First-principles data

Crystal & Space group & Case & Method & Remark & Result & measured \\
\hline
orthorhombic Mg$_{4}$InAsTe$_{4}$ & Cmc2$_{1}$, No. 36 & carriers: holes & HSE06 & - & hole mass m$_{h}$ along the lowest-mass direction with the HSE06 hybrid functional 0.85 m₀; largest principal hole effective mass (HSE06) 1.18 m₀; assured hole density-of-states effective mass (HSE06) 1.40 m₀; p-type Fermi surface complexity factor calculated with the HSE06 hybrid functional 1.6; assured hole Fermi surface complexity factor (HSE06) 1.6; smallest HSE06 direct gap between the top two valence bands near the band edge 0.00 eV & - \\
chalcopyrite MgGeSb$_{2}$(100) & - & - & r2SCAN+rVV10 & may be polar & surface energy per unit area 0.76 J/m^2 & - \\
rhombohedral CrRhO$_{3}$ & R3c, No. 161 & - & HSE06 & - & magnetic moment per atom 0.60 μB/atom & - \\
tetragonal K$_{2}$Na$_{13}$ & P4$_{2}$/mnm, No. 136 & - & r²SCAN & - & V/N 42.2 Å³ per atom & - \\
hexagonal Hf$_{3}$WC$_{4}$ & P6$_{3}$/mmc, No. 194 & - & r²SCAN & - & shear modulus G 210 GPa; modulus of elasticity in tension 504 GPa & - \\
tetragonal Sr$_{4}$Bi$_{2}$O & I4mm, No. 107 & - & HSE06 & - & calculated minimum vertical gap between the valence and conduction bands 1.60 eV & - \\
orthorhombic Pd$_{8}$Au$_{7}$In$_{3}$(100) & Cmmm, No. 65 & - & RPBE & - & H adsorption energy (RPBE) 0.15 eV & - \\
BaMo2O5F4 & P21 & - & r2SCAN+rVV10 & - & magnetic moment per atom 0.00 μB/atom & - \\
neodymium aluminate perovskite & R$\bar{3}$c, No. 167 & - & r²SCAN & - & V/N 10.6 Å³ per atom & volume = 10.69 Å³/atom (diffraction) \\
hexagonal Ni$_{5}$ZnGe$_{3}$ & P6$_{3}$/mcm, No. 193 & - & r²SCAN & - & magnetic moment per atom 0.00 μB/atom & - \\
trigonal Al$_{2}$CrTe$_{4}$ & P$\bar{3}$m1, No. 164 & - & r2SCAN+rVV10 & - & exfoliation energy per unit area 15.4 meV/Å² & - \\
rhombohedral Ni$_{3}$IrO$_{6}$ & R3, No. 146 & - & r²SCAN & - & bulk elastic modulus 192 GPa & - \\
monoclinic gadolinium pyrosilicate (Gd$_{2}$Si$_{2}$O$_{7}$) & P2$_{1}$/c, No. 14 & (010) face & r²SCAN & - & surface energy per unit area 0.90 J/m^2 & - \\
triclinic K$_{2}$BiTeS & P$\bar{1}$, No. 2 & - & r²SCAN & - & optical dielectric constant calculated with r2SCAN 5.02 & - \\
orthorhombic germanium difluoride (GeF$_{2}$) & P2$_{1}$2$_{1}$2$_{1}$, No. 19 & - & derived from HSE06, and from the study of self-trapping (r2SCAN+rVV10, with the carrier's self-interaction removed), with any spin-orbit correction & - & calculated bandgap with any SOC correction, minus the depth of the hole polaron level 2.07 eV & - \\
monoclinic CsTeO$_{2}$F & Cm, No. 8 & - & r2SCAN+rVV10 & - & V/N 20.4 Å³ per atom & - \\
monoclinic Li$_{4}$Ca$_{3}$Si$_{2}$N$_{6}$ & C2/m, No. 12 & - & r2SCAN+rVV10 & - & bulk elastic modulus 105 GPa & - \\
La6SnTe7 & R3 & - & r2SCAN+rVV10 & - & bulk elastic modulus 55 GPa & - \\
LBO (LiB3O5) & Pna21 & - & r²SCAN & - & energy gain upon hole self-trapping 0.84 eV; self-trapped hole level depth 2.51 eV & - \\
monoclinic Zr$_{3}$AsN$_{3}$ & C2/m, No. 12 & - & r²SCAN & - & magnetic moment per atom 0.00 μB/atom & - \\
trigonal Ba$_{2}$Pt & P$\bar{3}$m1, No. 164 & - & r²SCAN & - & magnetic moment per atom 0.00 μB/atom & - \\
YbTi8O6 & P2/m & - & r²SCAN & - & calculated VBM–CBM gap 0.00 eV & - \\
tetragonal Co$_{5}$Ga & P4/mmm, No. 123 & - & r²SCAN & - & V/N 11.3 Å³ per atom & - \\
triclinic Li$_{2}$CaMgAl$_{2}$N$_{4}$ & P$\bar{1}$, No. 2 & - & r²SCAN & - & calculated minimum vertical gap between the valence and conduction bands 3.75 eV & - \\
monoclinic Lu$_{7}$GeNb$_{7}$WO$_{32}$ & P2, No. 3 & neutral $\mathrm{V_{Nb}}$ & r²SCAN & unsure & vacancy-induced change in total magnetic moment 0.00 μB & - \\
Ag23SnTcSb7O32 & C2 & - & r²SCAN & - & calculated density 7.56 g cm⁻³; ΔE vs. competing phases 86 meV per atom; cohesive energy (E$_{coh}$) 3.66 eV/atom; DOS(E$_{F}$) 0.00 per eV per atom & - \\
tetragonal FeAlN$_{2}$ & I$\bar{4}$2d, No. 122 & neutral $\mathrm{V_{Al}}$, Al-rich & r²SCAN & - & formation enthalpy 7.92 eV & - \\
orthorhombic BaPb$_{2}$Hf$_{2}$S$_{7}$ & Cmc2$_{1}$, No. 36 & - & r2SCANh & - & calculated minimum vertical gap between the valence and conduction bands 2.00 eV; calculated density 6.16 g cm⁻³; ΔE vs. competing phases 37 meV per atom & - \\
triclinic (C$_{3}$AsN$_{3}$BrF$_{7}$)(C$_{3}$AsN$_{3}$F$_{8}$)$_{3}$ & P1, No. 1 & - & HSE06+D3 & - & V/N 14.1 Å³ per atom & - \\
Hf3TiSi4O16 & P-4m2 & (110) surface & r²SCAN & - & surface energy per unit area 1.36 J/m^2 & - \\
monoclinic Li$_{4}$CoNi$_{2}$CuSn$_{4}$ & P2$_{1}$/m, No. 11 & - & r²SCAN & - & largest atomic magnetic moment 1.50 μB; saturation magnetisation μ_0M_s 0.00 T; magnitude of the spin polarisation P at the Fermi energy 0.00 %; lowest energy among non-FM spin configurations, referenced to FM -11 meV per magnetic atom & - \\
trigonal HfZr$_{3}$C$_{2}$ & P$\bar{3}$m1, No. 164 & - & r²SCAN & - & shear modulus G 54 GPa; modulus of elasticity in tension 142 GPa & - \\